hybrid DFT (HSE06) run on Cu2Al [Cmmm, orthorhombic] (remark: doubtful: it relaxed to a cell whose proportions differ from the given one's by over 8%) finished: heat of formation = -0.2 eV/atom [measured: Cu2Al (phase not stated): formation enthalpy = -16.5 kcal/mol (298 K)]
DFT (r2SCAN) run on CuF3 [P6322], -3% biaxial strain in the (10-10) plane finished: strain energy per atom = 9.596 meV/atom, direction-averaged in-plane stress σip (positive for tension) = -4.830 GPa
DFT (r2SCAN) run on Sc2HfN3 [Immm] finished: electron-phonon resistivity at 300 K = 10 μΩ·cm
HISS run on KMg2Cd2Sb3 [R-3m] finished: computed Eg^dir = 1.115 eV, hole effective mass (harmonic mean over directions) = 0.158 m_e
DFT (PBEsol) run on CrCo2 [Immm, orthorhombic] finished: crystallographic density Dx = 9.113 g cm⁻³, nearest-neighbor distance averaged over all atoms = 2.432 Å, cell length a = 2.432 Å, unit cell dimension b = 3.459 Å, c = 7.358 Å, average of the 12 shortest interatomic distances from the Cr site = 2.444 Å
hybrid DFT (HSE06) run on K2CdO2 [I4/mmm, tetragonal] finished: volume = 22 Å3/atom [measured: K2CdO2 (Pbcn): volume = 19.20 Å³/atom (diffraction)]
DFT (r2SCAN) run on Hf4Al2Si3Ge [Cm] finished: crystallographic density Dx = 9.117 g cm⁻³, nearest-neighbor distance averaged over all atoms = 2.566 Å, cell length a = 6.833 Å, unit cell dimension b = 7.764 Å, c = 6.833 Å, lattice parameter β (conventional cell) = 111.7 degrees
DFT (PBEsol) run on Lu2ZnSb [Amm2] (remark: without LO-TO splitting) finished: highest Γ-point phonon frequency = 178 cm^-1
DFT (PBEsol) run on zinc-blende gallium monoarsenide [F-43m, cubic] finished: highest zone-center phonon frequency of the computed cell = 262.8 cm^-1
rVV10 run on 1T-silicon ditelluride [P-3m1, trigonal], under uniaxial strain of +2% in the [11-20] direction, other dimensions fixed (remark: without LO-TO splitting) finished: highest Γ-point phonon frequency = 268 cm^-1
MACE-MPA-0 (machine-learned potential) run on Au7Ge [Fm-3m, cubic] finished: bulk modulus B = 118 GPa
HSE06+D3(BJ) run on Al2P2Se5S [Cm, monoclinic] finished: volume = 24 Å3/atom